Computed values

NbBa₂InO₆ (P4/mmm), at a pressure of 1.5 GPa by MACE-MPA-0 (machine-learned potential) -> volume 14.9 Å³ per atom
rock-salt sodium iodide by DFT-PBE -> volume 34.9 Å³ per atom [expt.: volume = 33.90 Å³/atom (diffraction)]
PbHfBa₂O₆ (P4/mmm), ε_[001] = -1.2%, uniaxial by r2SCAN+SOC -> volume 15.0 Å³ per atom
YAl3 (Fm-3m) by PW91 -> volume 20.3 Å³ per atom
BAlN₂ (P4̄m2) by DFT (LDA) -> volume 7.9 Å³ per atom
AuCoMoTi (P4mm), under biaxial strain of +0.8% in the (001) plane by DFT-PBE -> volume 15.1 Å³ per atom
BaLi₂I₄ (P4̄2m) by DFT-PBE -> volume 47.0 Å³ per atom
GeHgSTe (P4/mmm) by PET-MAD-S 1.6 (machine-learned potential) -> volume 24.7 Å³ per atom
CrSr₃N₃ (P6₃/m), ε_[11̄00] = +2%, uniaxial by DFT-PBE -> volume 20.1 Å³ per atom
Ta₃CN₂ (C2/m), ε_[100] = +0.5%, uniaxial by DFT-PBEsol -> volume 10.7 Å³ per atom
FeCo (Pm3̄m) by EAM (force field) -> volume 11.4 Å³ per atom [expt.: volume = 11.66 Å³/atom (diffraction)]
Al₃As₂P (P3m1) by DFT-PBE -> volume 22.6 Å³ per atom